DFT results

formula & space group & case & functional & remark & result & measured \\
\hline
PbHgZn6S8 & P3m1 & on the lattice of CdHgZn6S8 & DFT-PBEsol & - & conduction-band effective mass 0.95 m0 & - \\
BiSbO4 & P-4m2 & at 8 GPa & DFT-PBE & - & cell volume per atom 12.5 Å3/atom & BiSbO4 (C2/c) at ambient pressure: volume 12.86 Å³/atom (293 K, diffraction) \\
VWO$_5$ & Pmn2$_1$ & - & MACE-MPA-0 (machine-learned potential) & - & cell volume per atom 13.5 Å3/atom & - \\
epsilon-FeSi & P213 & at 4 GPa & AM05 & doubtful: the gap is so narrow that the bands may be crossed or inverted & computed E$_{gap}$ 0.12 eV & FeSi (B20, P213) at ambient pressure: band gap 0.05 eV (at low temperature, approximate) \\
MoReP$_2$Cl$_2$ & Cm & biaxial ε$_∥$ = -1.5%, (100) plane & PBE+D3(BJ) & - & cell volume per atom 17.1 Å3/atom & - \\
BaAg$_2$ZrTe$_4$ & Cmm2 & under an applied pressure of 4 GPa & DFT-PBE & - & longest Te–neighbour distance in the first coordination sphere 2.946 Å; ΔV/V -14.07 % & - \\
MnS$_2$ (manganese disulfide) & Pa$\bar{3}$ & - & DFT-PBEsol & - & cell volume per atom 13.4 Å3/atom & - \\
Ni$_3$Sb$_2$PCl & C2 & under uniaxial strain of -3% in the [001] direction & SevenNet-l3i5 (machine-learned potential) & - & cell volume per atom 17.4 Å3/atom & - \\
CoGe$_2$ (cobalt digermanide) & Cmce & - & RPBE & - & formation enthalpy -0.11 eV/atom & - \\
ordered CuGaS$_{1.5}$Se$_{0.5}$ & Pc & - & PET-OMat-S+D3(BJ) (machine-learned potential) & - & G$_H$ 33.04 GPa; E$_{Hill}$ 87.20 GPa; highest Gamma-point phonon wavenumber of the calculated cell 353.0 1/cm; energy relative to the C2 ordering with 50% unlike pairs 1.194 meV atom⁻¹ & - \\
KCuMnS$_2$ & I$\bar{4}$m2 & - & PW91 & doubtful: it includes the strain energy of another functional's geometry & formation enthalpy -0.82 eV/atom & - \\
Au$_3$Cu$_3$In$_2$Sn & P3m1 & - & DFT-PBE & - & formation enthalpy 0.00 eV/atom & - \\
CoNiGeSi & Pm & - & LAK & doubtful: it includes the strain energy of another functional's geometry & formation enthalpy -0.10 eV/atom & - \\
Sc$_2$GaAl$_3$N$_6$ & Cm & under uniaxial strain of -1% in the [100] direction & MACE-MPA-0 (machine-learned potential) & - & ΔE vs. the undeformed cell 0.656 meV atom⁻¹; uniaxial stress σ (positive in tension) -2.195 GPa & - \\
CoCl$_2$ (cobalt chloride) & - & sheet, uniaxial Δa/a$_0$ = +1.5%, with a the shortest lattice vector & PW91 & - & conduction band minimum below the vacuum level 6.08 eV & - \\
Fe$_2$CoNi$_5$ & Pmmm & biaxial ε$_∥$ = -0.8%, (100) plane & MEAM (force field) & - & ΔE vs. the undeformed cell 1.283 meV atom⁻¹; mean biaxial stress (tension positive) -2.295 GPa & - \\
InF$_3$ (indium fluoride) & R$\bar{3}$c & - & DFT-PBE & - & cell volume per atom 16.2 Å3/atom & volume 15.19 Å³/atom (diffraction) \\
TiAs (titanium arsenide) & F$\bar{4}$3m & - & DFT-PBE & - & v$_L$ (polycrystal) 4.343 km s⁻¹; transverse acoustic velocity v$_T$ in polycrystalline form 1.048 km s⁻¹; Debye temperature from elastic constants 123.6 K & - \\
Ni4GeSi3 & P21 & at 8 GPa & DFT-r2SCAN & - & cell volume per atom 11.7 Å3/atom & - \\
ordered Cd$_{0.25}$Zn$_{0.75}$Se$_{0.5}$Te$_{0.5}$ & Pm & biaxial ε$_∥$ = +1.2%, (001) plane & SevenNet-0 (machine-learned potential) & - & ΔE vs. the undeformed cell 1.733 meV atom⁻¹; mean biaxial stress (tension positive) 0.828 GPa & - \\
NbSe$_2$ (niobium diselenide) & P6$_3$/mmc & under an applied pressure of 3 GPa & r2SCAN+rVV10 & - & cell volume per atom 20.8 Å3/atom & NbSe2 (P63/mmc) at ambient pressure: volume 21.44 Å³/atom (diffraction) \\
3C-silicon carbide & - & under uniaxial strain of -1.5% in the [001] direction & vdW-DF-cx & - & cell volume per atom 10.5 Å3/atom & unstrained SiC (F-43m): volume 10.35 Å³/atom (diffraction) \\
TiZr2O6 & Immm & at 5 GPa & DFT (LDA) & - & cell volume per atom 9.9 Å3/atom & - \\
In$_2$GaSb$_3$ & I$\bar{4}$m2 & - & DFT-PBE & doubtful & G$_H$ 20.36 GPa; E$_{Hill}$ 52.00 GPa; elastic constant C$_{11}$ 67.93 GPa; elastic constant C$_{12}$ 19.38 GPa; elastic constant C$_{13}$ 28.97 GPa; elastic constant C$_{33}$ 59.43 GPa & - \\